## GeSb₄STe₆ (P-3m1)
rVV10 results
mean atomic volume: 31.8 Å³/atom

## Hg₂SnGeAsP₃ (P1)
HSE06 results
mean atomic volume: 24.5 Å³/atom

## SiGe (I2₁2₁2₁)
GFN1-xTB (tight binding) results
mean atomic volume: 23.1 Å³/atom

## Mg₂ZnAl₆ (C2/m)
HISS results
mean atomic volume: 18.4 Å³/atom

## Mg₂YSnN (P4/mmm)
r²SCAN results
mean atomic volume: 18.5 Å³/atom

## V₆Mo₃Ti₂Cr (Immm)
PBEsol results
mean atomic volume: 13.8 Å³/atom

## ZrAuZn₄ (P6/mmm)
PBEsol results
mean atomic volume: 15.6 Å³/atom

## antiperovskite Mn₄N, at 6 GPa
mBEEF results
mean atomic volume: 12.1 Å³/atom
measured: Mn4N (Pm-3m) at ambient pressure: volume = 11.57 Å³/atom (diffraction)

## GaN (P4₂/mnm)
r²SCAN results
mean atomic volume: 11.9 Å³/atom
measured: GaN (P63mc): volume = 11.52 Å³/atom (diffraction)

## CoNi₅ (P4/mmm), +1.6% uniaxial strain along [110]
MACE-MPA-0 (machine-learned potential) results
mean atomic volume: 11.0 Å³/atom

## V₆RhSi (Pm-3)
PBEsol results
mean atomic volume: 12.9 Å³/atom

## W₂GaC (P6₃/mmc), at 1.5 GPa
MACE-MPA-0 (machine-learned potential) results
mean atomic volume: 13.0 Å³/atom

## Ca₃Nb₂O₈ (C2/m)
PET-OMat-S+D3(BJ) (machine-learned potential) results
mean atomic volume: 14.7 Å³/atom

## CdGa₄P₄Se (R3m), -1% uniaxial strain along [0001]
MACE-MPA-0 (machine-learned potential) results
mean atomic volume: 22.3 Å³/atom

## InN (P-6m2)
WC results
mean atomic volume: 13.4 Å³/atom
measured: InN (P63mc): volume = 15.39 Å³/atom (diffraction)

## Be₄SeS₃ (I4mm)
HSE06+D3 results
mean atomic volume: 16.7 Å³/atom

## LaIr2B2N (I4/mmm), +0.8% uniaxial strain along [001]
r2SCAN+rVV10+SOC results
mean atomic volume: 12.7 Å³/atom

## ScCuIn (P6₃/mmc)
HSE06 results
mean atomic volume: 19.1 Å³/atom

## Sc₃AlO (Pm-3m)
r2SCAN-L results
mean atomic volume: 16.6 Å³/atom

## Cs2AlH5 (P4/mmm)
PET-MAD-S 1.6 (machine-learned potential) results
mean atomic volume: 20.0 Å³/atom

## SnSi₃CGe₃ (Amm2)
PET-OMAD-S (machine-learned potential) results
mean atomic volume: 18.5 Å³/atom

## Zr₃GaN (Cmcm)
PET-OMat-S (machine-learned potential) results
mean atomic volume: 17.3 Å³/atom

## HfSe₂ (Pca2₁)
PBEsol results
mean atomic volume: 22.2 Å³/atom

## wolframite InTaO₄ (P2/c)
AM05 results
mean atomic volume: 12.1 Å³/atom
measured: volume = 11.98 Å³/atom (diffraction)